compound; symmetry; case; experimental value; method; remark; result
MgCdWGeO6; R3, No. 146; -; -; PET-OMat-S (machine-learned potential); -; K_0 103 GPa
YGa3Al4N8; Cm, No. 8; -; -; MACE-MPA-0 (machine-learned potential); -; atomic volume 11.9 Å³/atom
Ba2SnTiO6; Fm-3m; +2% biaxial strain in the (001) plane, other dimensions held; -; PET-OMat-S+D3(BJ) (machine-learned potential); without LO-TO splitting; highest-frequency Γ mode without LO–TO splitting 689 cm⁻¹
K3NiCrO4; Cmcm, No. 63; -; -; PBE+U; -; net magnetic moment μ 0.33 μB per atom
Hf2TiNb4N7; Imm2, No. 44; -; -; PBEsol; -; formation energy -1.55 eV/atom
rhombohedral molybdenum disulphide; -; ε_biax = -0.5% in the (0001) plane; unstrained MoS2 (2H, P63/mmc): hole mass = 0.8 m_e (in the basal plane, 20 K, ARPES); non-SCC DFTB+LJ (tight binding); -; directionally averaged hole effective mass (harmonic mean) 0.678 m₀
In2Y3Al3N8; Pm, No. 6; -; -; HSE06@PBE; -; calculated lowest direct band-gap energy E_dir 2.329 eV
Te; Pm-3m; -0.75% biaxial strain in the (110) plane; -; PBE; -; "electronic density of states near the Fermi level (within about 0.2 eV) 0.582 states/eV per atom; energy relative to the unstrained structure 0.931 meV atom⁻¹; average of the two in-plane principal stresses (tension taken as positive) -0.533 GPa"
GaAl2As3; P3m1, No. 156; ε_biax = +1% in the (0001) plane; -; SevenNet-0 (machine-learned potential); -; "energy relative to the unstrained structure 1.884 meV atom⁻¹; average of the two in-plane principal stresses (tension taken as positive) 1.256 GPa"
Na2Mn3VO8; R-3m, No. 166; at 4 GPa; -; PBEsol; -; net magnetic moment μ 0.68 μB per atom
Rb2Fe6O7; Pnnm; -; -; r²SCAN; -; net magnetic moment μ 0.00 μB per atom
MnFeB8; P2/m, No. 10; +2.25% shear, axes [100] and [010]; -; r²SCAN; -; net magnetic moment μ 0.05 μB per atom